Simulation summary

Compound	Symmetry	System	Method	Result	observed
HfTi<sub>2</sub>SnS<sub>8</sub>	#156	at a pressure of 2 GPa	rVV10	computed smallest direct gap 0.331 eV	-
MgTiF<sub>6</sub> (magnesium fluorotitanate)	#225	-	DFT-HSE06	computed smallest direct gap 6.775 eV	-
BaSr<sub>2</sub>Sc<sub>4</sub>O<sub>9</sub>	#166	-	DFT-HSE06	computed smallest direct gap 4.263 eV	-
AsCl2F	No. 8	at 1 GPa	PBE0	computed smallest direct gap 5.256 eV	-
δ-oxovanadium(V) phosphate	-	-	r²SCAN+D3(BJ)	computed smallest direct gap 2.104 eV	-
Pt<sub>5</sub>O<sub>8</sub>	#216	same cell size and shape as Ni<sub>5</sub>O<sub>8</sub>	DFT-HSE06	computed smallest direct gap 0.570 eV	-
LiHfRhPb	F-43m	-	DD-RSH-CAM	computed smallest direct gap 2.071 eV	-
Ba4PBiS	I4mm	at 1 GPa	DD-r²SCANH	computed smallest direct gap 1.233 eV	-
ordered Sr<sub>0.5</sub>Ca<sub>0.5</sub>Se<sub>2</sub>	#125	-	DFT-HSE06	computed smallest direct gap 2.225 eV; median ħω of optical transitions 6.080 eV	-
ZnHg<sub>2</sub>SSe<sub>2</sub>	#36	-	mBEEF	computed smallest direct gap 0.327 eV	-
K<sub>3</sub>AsP<sub>2</sub>	#15	ε = +1.6% along [100], all other strain components zero	DFT-PBEsol	computed smallest direct gap 0.601 eV	-
SrPbHf<sub>2</sub>O<sub>6</sub>	#44	-	DFT-PBEsol	computed smallest direct gap 3.605 eV	-
RnF<sub>3</sub>	#14	-	HSE06+D3	computed smallest direct gap 4.607 eV	-
YP<sub>5</sub> (yttrium pentaphosphide)	#11	+1% [100] uniaxial strain	M06-2X	computed smallest direct gap 3.460 eV	-
AuRhO<sub>2</sub>	#194	-	WC	computed smallest direct gap 0.979 eV	-
Cs3K2AuAs2	R-3m	-	DFT-HSE06	computed smallest direct gap 1.863 eV	-
AgC2N3	Pnma	+2.4% biaxial strain in the (100) plane, other dimensions held	HSE12s	computed smallest direct gap 5.310 eV	-
Mg<sub>2</sub>Hg<sub>3</sub>ZnS<sub>6</sub>	#156	at a pressure of 0.5 GPa	DFT-PBEsol	computed smallest direct gap 0.488 eV	-
In2Ga3As5	Imm2	+3% biaxial strain in the (001) plane	GW (G0W0@HSE06)	computed smallest direct gap 0.600 eV	Ga0.6In0.4As (alloy, F-43m): band gap = 0.9 eV (polycrystal, direct, n-type, extrapolated to 0 K, optical absorption)
Sn<sub>5</sub>S<sub>2</sub>Se<sub>2</sub>Te	#160	+1.6% equibiaxial strain in (10-10), other strain components zero	DFT-HSE06	computed smallest direct gap 0.400 eV; energy relative to the unstrained structure 3.744 meV per atom; average in-plane normal stress (+ tensile, − compressive) 1.193 GPa	-
SrMg<sub>2</sub>Bi<sub>2</sub>O<sub>8</sub>	#148	-	B1WC	computed smallest direct gap 2.357 eV	-
Cs<sub>3</sub>Rb<sub>2</sub>CuBiSb	#160	at a pressure of 4 GPa	PBE0	computed smallest direct gap 2.603 eV	-
Zn<sub>4</sub>AlGaO<sub>7</sub>	#194	under biaxial strain of -1.5% in the (0001) plane	LC-ωPBE	computed smallest direct gap 8.776 eV	-
Cu<sub>2</sub>HgZrS<sub>2</sub>Te<sub>2</sub>	#5	ε = -2.25% along [001], all other strain components zero	revPBE0	computed smallest direct gap 1.851 eV	-
wurtzite zinc telluride	-	-	DFT-HSE06	computed smallest direct gap 2.417 eV	ZnTe (P63mc): band gap = 2.3 eV (nanostructure, micro-photoluminescence of single nanowires at room temperature)
Hf<sub>2</sub>ZrSn<sub>2</sub>Se<sub>10</sub>	#164	under biaxial strain of +1% in the (0001) plane	vdW-DF-cx	computed smallest direct gap 1.140 eV	-
Ba<sub>2</sub>Pb<sub>4</sub>TiO<sub>8</sub>	#139	-	HLE16	computed smallest direct gap 1.659 eV	-
MgLa2HfO6	R3	-	DD-r²SCANH	computed smallest direct gap 7.268 eV; median ħω of optical transitions 11.26 eV	-
As2S2Se	R-3m	-	HSE06+D3(BJ)	computed smallest direct gap 1.305 eV	-
hexagonal CuSe7SnY3	No. 173	-	CAM-B3LYP	computed smallest direct gap 4.852 eV	-
Sr<sub>2</sub>Ca<sub>2</sub>MgCdP<sub>4</sub>	#8	-1% [100] uniaxial strain	DFT-HSE06	computed smallest direct gap 2.096 eV	-
HgInN<sub>3</sub>O<sub>6</sub>	#146	-	DFT-HSE06	computed smallest direct gap 2.825 eV	-